* NiPtPd8Bi2 (No. 12), at 4.5 GPa: r2SCAN average volume per atom 15.7 Å^3/atom
* NbIr3 (No. 221): rVV10 average volume per atom 15.4 Å^3/atom [observed: volume = 14.72 Å³/atom (diffraction)]
* Mg5PdZn (No. 123): PET-OMat-S (machine-learned potential) average volume per atom 20.4 Å^3/atom
* MgCdHgZnS4 (No. 6): HSE06 average volume per atom 23.4 Å^3/atom